DFT results

PET-OMAD-S (machine-learned potential) gives Li2CaPbCl6 [R3, no. 146] an atomic volume of 23.4 Å³ per atom.
PET-MAD-S 1.6 (machine-learned potential) predicts that ordered Hf2In0.5Ga0.5 [Cmmm, no. 65] (remark: without LO-TO splitting) has a highest optical phonon frequency at Γ of 182 cm-1.
MS1 predicts that NbAuIn [P63/mmc, no. 194] has a density of states within about 0.2 eV of the Fermi energy of 0.848 states/eV per atom.
rVV10 predicts that Co2Cu3Ni3 [Pm, no. 6] has a density of states within about 0.2 eV of the Fermi energy of 0.995 states/eV per atom, a spin polarization near E_F of -67.45 % and a maximum local spin moment of 1.644 μB.
PET-MAD-S 1.6 (machine-learned potential) gives AgGaTe2 [I-42d] an incompressibility of 45 GPa. As measured, it has a bulk modulus of 41.2 GPa (by x-ray diffraction under pressure, on a powder).
PET-MAD-S 1.6 (machine-learned potential) gives HfZn3Ga3 [R-3m, no. 166] a ΔE_f of -0.18 eV/atom.
HSE06 predicts that Fe3Cu [P63/mmc, no. 194] has a calculated energy gap of 0.00 eV.
TASK gives CTe2 [P42/mnm, no. 136] (remark: doubtful) a directionally averaged hole effective mass (harmonic mean) of 1.181 m0.
r2SCANh gives HfCrRuAl [F-43m, no. 216] (+2.4% biaxial (111) strain at constant perpendicular cell length) a maximum local spin moment of 3.488 μB.
PET-MAD-S 1.6 (machine-learned potential) gives YAg2In2 [I4/mmm] a ΔE_f of -0.27 eV/atom.
SOGGA11 gives MgIn2GaSn2 [Ibam, no. 72] (remark: doubtful: it includes the strain energy of another functional's geometry) a ΔE_f of -0.10 eV/atom.
MACE-MPA-0 (machine-learned potential) gives Mg2Sn5S5Se2 [R3m, no. 160] an atomic volume of 23.9 Å³ per atom.
r2SCAN predicts that Ge2C3 [C2/m, no. 12] has an atomic volume of 10.9 Å³ per atom.
PBE0-1/3 gives Ga2Al4P3Sb3 [Pmm2, no. 25] (remark: doubtful: it includes the strain energy of another functional's geometry) a total energy minus that of the P-4m2 configuration in which 22% of pairs are unlike of 0.302 meV per atom.
revTPSS gives Sc2MnNi [P4/mmm] (remark: doubtful: it includes the strain energy of another functional's geometry) a ΔE_f of -0.14 eV/atom.
r2SCAN predicts that Ag2CuIn [P4/mmm, no. 123] has a ΔE_f of 0.03 eV/atom.
PBEsol predicts that RbAgHgTe2 [I-4m2, no. 119] has a ΔE_f of -0.40 eV/atom.
PBEsol gives Mg3Y3RhCuZn [P-62c, no. 190] a ΔE_f of -0.36 eV/atom.
PBEsol+DMFT predicts that LuVPO [Pmma, no. 51] (biaxially strained by +2% in the (100) plane) has a max. long-lived d moment (PM state) of 2.826 μB and a highest instantaneous on-site magnetic moment of the d electrons of 3.000 μB.
r2SCAN gives TiMoInC [P63mc, no. 186] a ΔE_f of -0.51 eV/atom.
PET-OMat-S (machine-learned potential) gives NiGe [P63/mmc] a relative energy E_rel (reference: P213 structure) of -99.58 meV per atom.
r2SCAN+D3(BJ) predicts that C4H5N3O5 [P-1, no. 2] has an atomic volume of 9.4 Å³ per atom. In experiments on it, the volume is 9.84 Å³/atom (170 K, diffraction).
r2SCAN gives BaScSiF [P4/nmm, no. 129] an incompressibility of 44 GPa.
HSE06 predicts that MgIrRuFeC [Pmmm, no. 47] (remark: not the ground state) has a density of states within about 0.2 eV of the Fermi energy of 0.239 states/eV per atom, a spin polarization near E_F of -37.22 %, a polycrystalline shear modulus in the Voigt-Reuss-Hill approximation of 104.5 GPa, a VRH-averaged elastic modulus E of 268.6 GPa, a maximum local spin moment of 3.146 μB and a Poisson's ratio (Hill) of 0.285.
r2SCAN gives IrO2 [P42/mnm] a density of states within about 0.2 eV of the Fermi energy of 0.472 states/eV per atom.
r2SCAN+rVV10 gives AgNi2AlTe4 [I-42m] a ΔE_f of -0.15 eV/atom.
revM11 gives ordered BeBr1.5I0.5 [Cm, no. 8] (in the unit cell of Be2Cl3I) a calculated minimum direct band gap of 10.34 eV.
mTASK predicts that double perovskite Cs2NaScCl6 [Fm-3m] (remark: doubtful) has a directionally averaged hole effective mass (harmonic mean) of 2.044 m0.
r2SCAN gives Y2CuAgSe4 [Pm] (-2.4% biaxial strain in the (001) plane) an atomic volume of 24.0 Å³ per atom.
PBEsol gives Ta2TiBi [Cmcm] a crystallographic density D_x of 13.27 g cm⁻³, a mean NN distance of 2.831 Å, an a-axis lattice constant of 3.531 Å, a length of lattice vector b of 19.23 Å, a unit-cell parameter c of 4.561 Å and an average Ta-site bond length (12 nearest neighbors) of 2.981 Å.
r2SCAN predicts that Hf2InO [P63/mmc, no. 194] has a calculated energy gap of 0.00 eV.
r2SCAN predicts that Na2MnSnSe4 [I-4, no. 82] has a maximum local spin moment of 4.364 μB and a median of the optical transition energies of 5.429 eV.